r2SCAN+rVV10 gives YCuS$_{2}$ in #156 a change of the mean refractive index with pressure of 12.07 10⁻³ per GPa, a largest stress-optic coefficient of 29.1 per TPa, a largest acousto-optic figure of merit for longitudinal sound of 14.22 10⁻¹⁵ s³/kg and a largest Brillouin figure n⁷p²/ρv of 1444 10⁻⁹ m² s/kg.
r2SCAN predicts that LuCo$_{2}$Ge$_{2}$ in #139 has a density of 9.69 g/cm³, an energy above competing phases of -51 meV/atom, a cohesive energy of 4.80 eV/atom and a states at Fermi level of 0.42 per eV per atom.
r2SCAN gives rhombohedral potassium niobium oxide an electronic permittivity of 4.87, a lowest optical vibration at Γ of 185 cm⁻¹, a highest vibration at Γ, with the longitudinal shift of 819 cm⁻¹ and a mean frequency of the polar vibrations of 247 cm⁻¹. Experiment gives KNbO3 (Amm2) an electronic permittivity of 4.69.
r2SCAN predicts that Li2AgGa in F-43m has a calculated band gap of 0.00 eV.
r2SCAN+rVV10 with independent particles and HSE06's gap, at long wavelengths gives CsPdTlAs$_{2}$ in #63 (gap: HSE06, wavelength: 589, thickness: 500) a long-wave refractive index by independent particles of 3.97 and a long-wave birefringence by independent particles of 0.938.
HSE06 predicts that SrH2 in P4/nmm has a calculated band gap of 4.03 eV.
r2SCAN+D4 predicts that Ta2BSe2 in R-3m has a resistivity times mean free path, along the worst axis of 128.8 10⁻¹⁶ Ω m² and a mean plasma frequency within the layers of 4.73 eV.
r2SCAN+rVV10 predicts that matlockite-type strontium fluorobromide has an energy of formation of -3.43 eV/atom.
r2SCAN gives La2O2Te in I4/mmm a volume of 22.4 Å³/atom. In the lab, it shows a volume of 22.13 Å³/atom (diffraction).
a learned potential, harmonic, on a structure that the potential relaxed and DFT didn't predicts that Li$_{4}$Sr$_{3}$CaAs$_{4}$ in #194 has a lowest optical phonon at Γ (negative if imaginary) by a learned potential of 25 cm⁻¹, a highest phonon at Γ without the LO shift by a learned potential of 441 cm⁻¹, a lowest phonon among the waves that double the cell (negative if imaginary) by a learned potential of 49 cm⁻¹, a most imaginary phonon (negative, or 0 if there is none) by a learned potential of 0 cm⁻¹, a top of the phonon spectrum by a learned potential of 446 cm⁻¹ and a mean phonon frequency by a learned potential of 199 cm⁻¹.
r2SCAN+rVV10 gives Ge$_{3}$TeI$_{2}$Br$_{2}$ in #164 a net moment of 0.00 μB/atom.
r2SCAN+rVV10 predicts that La2Si4CN6 in Pnma has a volume of 12.3 Å³/atom.